β-SiC, P = 2 GPa | PET-OMAD-S (machine-learned potential) | bulk modulus 221 GPa; vs measured: SiC (zinc-blende (B3, 3C), F-43m) at ambient pressure: bulk modulus = 221 GPa (powder, 300 K, in situ synchrotron XRD)
B2 ZnY | r2SCAN meta-GGA | volume 22.7 Å³ per atom; vs measured: volume = 22.56 Å³/atom (diffraction)